First-principles data

[r²SCAN] HfMo(310) slab (Pm-3m): vacuum work function = 3.64 eV
[r²SCAN] CrTi2N3(112) slab (P4/nmm): vacuum work function = 3.35 eV
[RPBE] monoclinic CoGe(110) slab, non-spin-polarized: vacuum work function = 4.57 eV
[r²SCAN+D4] ZrTe3(100) slab (C2/m): vacuum work function = 4.95 eV
[r²SCAN] CoCu4Ge(10-1) slab (P2_1/m): vacuum work function = 4.48 eV
[r²SCAN] Pt2CuAl(111) slab (P4/mmm): vacuum work function = 5.09 eV
[r²SCAN] LaIr2Ga3(010) slab (Cmcm): vacuum work function = 3.76 eV
[r²SCAN] Ti2HgN(010) slab (Cmcm): vacuum work function = 4.70 eV
[r²SCAN] Ti2Fe4AlSb(112) slab (P4/mmm), non-spin-polarized: vacuum work function = 4.39 eV
[r²SCAN] L12 TiPt3(221) slab: vacuum work function = 4.80 eV; vs observed: TiPt3 (Pm-3m): work function = 5.02 eV (single crystal, (111) face, ultraviolet photoelectron spectroscopy)
[r²SCAN] Cu2AlO2(01-11) slab (P-3m1): vacuum work function = 5.40 eV
[r²SCAN] ordered NiGe0.125Si0.875(011) slab (P-1), non-spin-polarized: vacuum work function = 4.66 eV